Computed values

Al3 Au1 P4 (P3m1)
functional: PET-OMat-S (machine-learned potential)
remark: without LO-TO splitting
highest zone-center phonon: 426 cm-1

Cd1 Cu2 Ge1 S1 Te3 (Cm)
functional: SevenNet-0 (machine-learned potential)
remark: without LO-TO splitting
highest zone-center phonon: 285 cm-1

Co2 Nb1 Si2 (I4/mmm)
functional: HSE12s
remark: without LO-TO splitting
highest zone-center phonon: 563 cm-1

Au3 Na1 S4 Ti1 (P4̄3m)
functional: PET-MAD-S 1.6 (machine-learned potential)
remark: without LO-TO splitting
highest zone-center phonon: 377 cm-1

CH₄ (I4̄3m), at a pressure of 1 GPa
functional: vdW-DF3-opt2
remark: without LO-TO splitting
highest zone-center phonon: 3093 cm-1

LiSr2AgO4 (P4/mmm)
functional: HSE06
remark: without LO-TO splitting
highest zone-center phonon: 602 cm-1

Cd2 Hg2 Mg1 S5 (Imm2), with the lattice vectors of MgHg₂Zn₂S₅
functional: HSE06
remark: without LO-TO splitting
highest zone-center phonon: 409 cm-1

F6 Fr2 In1 Na1 (Fm3̄m)
functional: LDA+SOC
remark: without LO-TO splitting
highest zone-center phonon: 476 cm-1

Fr2WOCl5 (I4mm)
functional: r2SCAN
remark: without LO-TO splitting
highest zone-center phonon: 971 cm-1

orthorhombic AgAlO₂, sheared by +1.2% between the [001] and [010] axes
functional: PBEsol
remark: without LO-TO splitting
highest zone-center phonon: 844 cm-1
measured: unstrained AgAlO2 (3-layer polytype, R-3m): highest zone-centre phonon = 711 cm⁻¹ (powder, Raman)

AgIn2 (Fm-3m)
functional: BEEF-vdW
remark: without LO-TO splitting
highest zone-center phonon: 110 cm-1

Ca4 O1 S3 (Pmn2₁), sheared by +1.2% between the [100] and [010] axes
functional: HSE06
remark: without LO-TO splitting
highest zone-center phonon: 378 cm-1

Lu1 Sb1 Te1 (I4/mmm)
functional: PBEsol
remark: without LO-TO splitting
highest zone-center phonon: 132 cm-1

Ba2Rh2Zn (R-3m)
functional: PBEsol
remark: doubtful: the cell's symmetry or starting geometry may have kept it from a lower structure; without LO-TO splitting
highest zone-center phonon: 217 cm-1

Cs1 Na2 Rb1 Se2 (P4mm)
functional: LDA
remark: without LO-TO splitting
highest zone-center phonon: 205 cm-1

Ag1 Cd1 Sn2 Sr1 (I4̄m2)
functional: PET-OMat-S (machine-learned potential)
remark: without LO-TO splitting
highest zone-center phonon: 170 cm-1

Zn2Hg4Se5Te (P3m1), +1% biaxial strain in the (10-10) plane
functional: Stillinger-Weber (force field)
remark: without LO-TO splitting
highest zone-center phonon: 308 cm-1

Al1 Cu1 Ni2 (I4/mmm), (001) biaxial strain, ε = +1%
functional: PBEsol
remark: without LO-TO splitting
highest zone-center phonon: 333 cm-1

Ga1 In4 N5 (Imm2)
functional: PBEsol
remark: without LO-TO splitting
highest zone-center phonon: 617 cm-1

Cd1 Mg5 O8 Zn2 (P4/mmm)
functional: MACE-MPA-0 (machine-learned potential)
remark: without LO-TO splitting
highest zone-center phonon: 567 cm-1

Cu1 Na2 Nb1 S4 (I4̄2m)
functional: PET-OMat-S (machine-learned potential)
remark: without LO-TO splitting
highest zone-center phonon: 404 cm-1

Al1 As1 Ga4 N4 (I4̄m2), at a pressure of 10 GPa
functional: PBEsol
remark: without LO-TO splitting
highest zone-center phonon: 696 cm-1

Cd3 Mg1 Te4 (P4̄3m)
functional: r2SCAN
remark: without LO-TO splitting
highest zone-center phonon: 244 cm-1

Mo2 S8 Zr1 (C2/m)
functional: rVV10
remark: without LO-TO splitting
highest zone-center phonon: 466 cm-1